First-principles data

formula & symmetry & system & observed & theory & remark & theoretical Eg [eV] \\
\hline
Sr2ZrTiO6 (1 0 0) surface & I4/m, #87 & d_slab = 8.4 Å & - & PBEsol & - & 2.97 \\
Ba3Zn3As2TeO14 & P321, #150 & - & - & HSE06@PBE & - & 4.16 \\
MoSeTe & P63mc, #186 & 2D sheet, 1L nanosheet & - & HSE06 & - & 1.87 \\
InGaN2 & Cm, #8 & - & In0.5Ga0.5N (alloy, wurtzite, P63mc): band gap 1.75 eV (film, 295 K, optical absorption) & HSE06@PBE & - & 1.30 \\
TiO2 & P3121 & (10-11) surface, 7.8 Å film & TiO2 (TiO2(B)): band gap 3.0 eV (n-type) & GLLB-SC & - & 5.84 \\
bismuth trisulfide & R-3m, #166 & 2D sheet, 2-layer & bulk Bi2S3 (orthorhombic, Pnma): band gap 1.3 eV & LDA+SOC & - & 0.33 \\
Mg2CdZnS2O2 & Pm & - & - & HSE06@PBE & - & 2.42 \\
Sc2BC2 & I4/mmm, #139 & - & - & LDA & - & 0.00 \\
Ga5AlP6 & Pm, #6 & - & - & HSE06@PBE & - & 2.33 \\
rutile GeO2 & P42/mnm & (100) surface, 9.0 Å film & bulk GeO2 (rutile, P42/mnm): band gap 4.68 eV & HSE06 & - & 3.70 \\
orthorhombic magnesium germanium nitride & Pna21, #33 & - & MgGeN2 (Pna21): band gap 4.28 eV (film, optical transmittance) & HSE06@PBE & - & 4.29 \\
CrSiTeS2 & - & sheet & - & WC & not the ground state & 0.90 \\
GaAlO3 & R-3, #148 & - & GaAlO3 (alloy, R-3c): band gap 6.45 eV (film, XPS energy-loss onset) & LDA & - & 3.94 \\
HfTaNbC3 (0 1 0) surface & Imm2, #44 & d_slab = 6.7 Å & - & PBE & - & 0.00 \\
RbKH2 & R-3m & (11-20) surface, 6.2 Å film & - & HSE06+D3(BJ) & - & 3.06 \\
CsCNS & Pnma, #62 & - & - & PBEsol & - & 4.20 \\